DFT results

| formula | space group | system | theory | volume [Å³/atom] | observed |
|---|---|---|---|---|---|
| β-cristobalite SiO2 | I-42d | - | GGA-PBEsol | 15.2 | SiO2 (P3221): volume 12.56 Å³/atom (298 K, diffraction) |
| B2 LuAu | Pm-3m | - | PET-OMAD-S (machine-learned potential) | 21.2 | volume 21.35 Å³/atom (diffraction) |
| Li$_2$AgPb | #216 | - | DFT-LDA | 17.4 | volume 18.61 Å³/atom (diffraction) |
| tetragonal CaC$_2$ | - | - | r²SCAN | 16.0 | CaC2 (P-1): volume 16.32 Å³/atom (diffraction) |
| galena (PbS) | - | +1% biaxial strain in the (001) plane | GGA-PBE | 27.5 | unstrained PbS (Fm-3m): volume 26.15 Å³/atom (diffraction) |
| SiC | #156 | +2% uniaxial strain along [1-100] | GFN1-xTB (tight binding) | 11.7 | unstrained SiC (R3m): volume 10.36 Å³/atom (diffraction) |
| Cu3Au-type HfRh$_3$ | - | -2.4% biaxial strain in the (001) plane | MACE-MPA-0 (machine-learned potential) | 15.1 | unstrained HfRh3 (Pm-3m): volume 14.96 Å³/atom (diffraction) |
| hexagonal CdSe | - | -1% biaxial strain in the (0001) plane | PBE+D3(BJ) | 28.6 | unstrained CdSe (P63mc): volume 28.05 Å³/atom (diffraction) |